compound  symmetry  case  theory  result  experiment
Ni$_4$Ta$_3$  No. 139  -  OFR2  DOS near E$_F$ (about ±0.2 eV) 0.501 states/eV per atom  -
Ba3Ge2Si2  Immm  +1.5% biaxial strain in the (001) plane  PET-OMAD-S (machine-learned potential)  mean atomic volume 29.0 Å³ per atom  -
Pt5SSe8Te  P3m1  +2% biaxial strain in the (0001) plane, other dimensions held  HSE06+D3(BJ)  calculated E$_{gap}$ 0.00 eV  -
C49 zirconium disilicide  -  uniaxial [100] strain of +1.5%  PBEsol  mean atomic volume 16.4 Å³ per atom  unstrained ZrSi2 (Cmcm): volume 16.71 Å³/atom (diffraction)